Crystal; Symmetry; System; Theory; Remark; Result; measured
Cs2ZnBr4; Pnma; Cl substituting for Br (site 3 of 3), 1 in 16; HSE06@PBE; -; "theoretical widest gap near the Fermi level 4.974 eV; theoretical gap between filled and empty levels 4.974 eV"; -
rhombohedral CrCl3; R-3; nanosheet, 2 monolayers; RPBE; -; net moment 0.75 μB per atom; -
(11-20) rhombohedral AgCrSeTe surface; R3m; 8.6 Å thick; PBEsol; -; surface energy 0.15 J/m²; -
tetragonal ordered Sn0.5Si0.5O2; I4_1/amd; -; PBEsol; -; energy of formation -2.19 eV per atom; -
orthorhombic ordered W0.6Mo0.4; Fmmm; -; optB88-vdW; doubtful: it includes the strain energy of another functional's geometry; energy of formation 0.01 eV per atom; -
CdZn2O3; Imm2; (010) surface, 20.0 Å film; HSE06@PBE; -; ionization potential 7.47 eV; -
orthorhombic ordered W0.5Mo0.5Se2; Pmmn; nanosheet, 5 monolayers; MACE-MPA-0+D3(BJ) (machine-learned potential); -; cleavage energy 0.51 J/m²; -
Li2ZnCdP2; P-4m2; -; PBE; -; energy of formation -0.51 eV per atom; -
triclinic Cs2NaLiSiO4; P1; -; PBE; doubtful; hole mass (harmonic mean over directions) 6.223 m_e; -
monoclinic Na2LaLuS4 (sodium lanthanum lutetium sulfide); C2/m; (010) surface plane, 10.1 Å thick; PBEsol; -; theoretical smallest direct gap 2.052 eV; -
monoclinic TaPt3S2Se6; Pm; neutral S vacancy (next to 3 Pt), 36-atom host supercell; PBE+D3(BJ); -; density of states within about 0.4 eV of the Fermi level 0.327 states/eV per atom; -
Al; -; thin (0001)-oriented layer, ~12 Å thick, outermost Al replaced by Cu; r2SCAN; doubtful; density of states within about 0.2 eV of the Fermi level 0.313 states/eV per atom; -
monoclinic Be2CdZnSe4 (beryllium cadmium zinc selenide); Cm; -; PBEsol; -; theoretical band gap 1.82 eV; -
trigonal Ni-In compound Ni2In3; P-3m1; -; LDA; -; energy of formation -0.24 eV per atom; formation enthalpy = -104 kJ/mol (at 298 K)
cubic ordered CaTe0.75Se0.25; Pm-3m; -; LDA; -; bulk modulus 47 GPa; -
1T-HfSe2; P-3m1; -; HSE06; -; theoretical band gap 0.90 eV; band gap = 1.13 eV
CoO; -; (001) film, about 12 Å thick, with Mg for the outermost Co; PBEsol; -; net moment 1.00 μB per atom; -
trigonal ordered In0.5Ga0.5Se; P3m1; neutral Ga antisite on the In site (site 3 of 3), 36-atom host supercell, chemical potentials taken from the elemental phases; LDA; doubtful: it includes the strain energy of another functional's geometry; defect formation energy -0.14 eV; -
rhombohedral InAlPSb; R3m; -; r²SCAN+D3(BJ); doubtful: it includes the strain energy of another functional's geometry; energy of formation -0.32 eV per atom; -
rhombohedral ordered RuGe0.25Si0.75; R3; substitutional Mn impurity at the Ru site (next to 1 Ge, 6 Ru and 6 Si), Mn doping level: 25%; PBE; -; theoretical gap between filled and empty levels 0.000 eV; -
(11-20) rhombohedral ordered NaCl0.5Br0.5 surface; R-3m; 10.4 Å thick; PBEsol; -; theoretical band gap 3.80 eV; -
W2B; I4/mcm; Mo substituting for W, under -2% of biaxial strain in the (001) plane, 1 in 16; rSCAN; doubtful: it includes the strain energy of another functional's geometry; substitution energy -0.12 eV; -
(010) double perovskite MgLa2TiO6 surface; -; 8.5 Å thick; PBE; -; ionization potential 5.72 eV; -
(11-20) wurtzite AlSb surface; -; 10.9 Å thick; PBEsol+D3(BJ); doubtful: it includes the strain energy of another functional's geometry; surface energy 0.78 J/m²; -
theta-Al2O3; C2/m; (001) surface, 16.5 Å film; PBEsol+D3; -; ionization potential 6.70 eV; -
CuAu2; C2/c; (001) surface, 9.1 Å film; PBEsol; -; density of states within about 0.2 eV of the Fermi level 0.289 states/eV per atom; -
rhombohedral In3GaAs2Sb2; R3m; neutral Ga vacancy, 32-atom host supercell; PBE; -; "mean outward shift of the defect site's first shell of neighbours -0.256 Å; largest shift of a host atom 0.405 Å"; -
monoclinic Na3BN2; P2_1/c; neutral B vacancy, 24-atom host supercell, chemical potentials taken from the elemental phases; r2SCAN; -; defect formation energy 5.13 eV; -
rhombohedral Ga2AsBr; R3m; substitutional S impurity at the Br site, 14.3% S-doped, at a (0001) biaxial strain of -0.5% (ordered structure's axes); rev-vdW-DF2; -; "theoretical widest gap near the Fermi level 1.050 eV; theoretical gap between filled and empty levels 0.000 eV"; -
ε-FeSi-type NiSi; -; -; PBEsol; -; "lattice constant a 4.469 Å; density 6.456 g/cm³; mean distance to the nearest neighbour 2.343 Å; shortest distance between two atoms 2.343 Å"; NiSi (Pnma): density = 5.93 g/cm³
rhombohedral ordered Mg0.25Zn0.75O; R-3m; -; HSE03; -; theoretical smallest direct gap 2.981 eV; Mg0.25Zn0.75O (alloy, wurtzite, P63mc): band gap = 3.8 eV (film, 300 K, optical absorption)
cubic Li-Ca-Tl compound LiCa2Tl; Fm-3m; substitutional Ge impurity at the Tl site, 1 out of 8; PBE; -; density of states within about 0.4 eV of the Fermi level 0.485 states/eV per atom; -